| compound | space group | case | theory | remark | top zone-centre optical mode [1/cm] | measured |
|---|---|---|---|---|---|---|
| PbSiTeO6 | P312, #149 | - | DFT-r2SCAN | without LO-TO splitting | 744 | - |
| Ru4NiRh3P4 | P-43m | - | DFT-r2SCAN | without LO-TO splitting | 391 | - |
| rhombohedral BaTiO3 | R3m, #160 | pressure: 4 GPa | DFT-PBEsol | without LO-TO splitting | 508 | BaTiO3 (R3m) at ambient pressure: highest zone-centre phonon = 522 cm⁻¹ (single crystal, Raman scattering) |
| CuInAg | P2_1/m, #11 | - | DFT-PBEsol | without LO-TO splitting | 177 | - |
| Pb2SnBr6 | R-3m, #166 | - | DFT (LDA) | without LO-TO splitting | 161 | - |
| CsRb3K2As2 | P3m1, #156 | - | SevenNet-0 (machine-learned potential) | without LO-TO splitting | 99 | - |
| ordered Zn0.4Hg0.6Te | I-4m2, #119 | - | DFT-r2SCAN | without LO-TO splitting | 179 | - |
| CuH2N | P-42_1m, #113 | - | rVV10 | without LO-TO splitting | 3292 | - |